Simulation summary

With MS2, we obtain for NaMnH3 in Pm-3m (-0.75% biaxial strain in the (111) plane) (remark: not the ground state) a maximum atom-resolved spin moment of 3.969 μ_B. Calculations on CrNbO4 in Cmmm, #65 (+1.5% [010] uniaxial strain) with r2SCAN meta-GGA yield a maximum atom-resolved spin moment of 2.842 μ_B. With DFT (PBE), we obtain for MnGeO3 in R3c, #161 (ε_biax = -3.6% in the (0001) plane, all other strains zero) a maximum atom-resolved spin moment of 4.270 μ_B, a strain energy of 45.10 meV per atom and a mean in-plane normal stress in the tension-positive convention of -20.73 GPa. Experiment gives unstrained MnGeO3 (orthopyroxene (enstatite type), Pbca) an ordered moment of 4.27 μB (for Mn, 4.2 K, first Mn sublattice, neutron diffraction). Calculations on a freestanding sheet of VSeTe with DFT (PBEsol) (remark: doubtful: the smearing may have much effect on the result) yield a maximum atom-resolved spin moment of 0.761 μ_B. Calculations on Ba4Fe2In2O9 in Fmmm, #69 with PBE+U yield a maximum atom-resolved spin moment of 3.640 μ_B. With DFT (PBE), we obtain for Zr2Nb2Cr5Mn3 in P63/mmc, #194 a maximum atom-resolved spin moment of 1.190 μ_B. Calculations on Cs2Mn3CoF12 in R-3m, #166 with PBE+U yield a maximum atom-resolved spin moment of 4.410 μ_B. Calculations on CsCrP2Se7 in C2, #5 with DFT (PBEsol) yield a maximum atom-resolved spin moment of 2.868 μ_B. Calculations on Li2Ni3TaO8 in R-3m with PBE+U yield a maximum atom-resolved spin moment of 1.420 μ_B. With HSE06 hybrid DFT, we obtain for K3NaCrCl6 in R-3m, #166 (under an applied pressure of 4 GPa) a maximum atom-resolved spin moment of 3.742 μ_B. Calculations on HgMnS2 in Cm, #8 (-1.6% biaxial strain parallel to (001)) with RPBE yield a maximum atom-resolved spin moment of 4.425 μ_B. Calculations on K2NaCr8O17 in Cm with PBE+U yield a maximum atom-resolved spin moment of 2.820 μ_B. With r2SCAN meta-GGA, we obtain for KMnH3 in Pm-3m, #221 (at the lattice parameters of RbMnH3) a maximum atom-resolved spin moment of 4.301 μ_B. With DFT (PBEsol), we obtain for MnTi2SnO6 in R3 a maximum atom-resolved spin moment of 4.282 μ_B. Calculations on Bi4CrCo3O12 in R3, #146 with PBE+U yield a maximum atom-resolved spin moment of 2.840 μ_B. Calculations on CuF2 in Pbca, #61 (-0.5% [100] uniaxial strain) with LDA+U yield a maximum atom-resolved spin moment of 0.775 μ_B, a strain energy of 0.074 meV per atom and a stress along the uniaxial loading direction (positive for tension) of -0.460 GPa. As measured, unstrained CuF2 (monoclinic distorted rutile, P21/c) has an ordered moment of 0.75 μB (for Cu, neutron powder diffraction).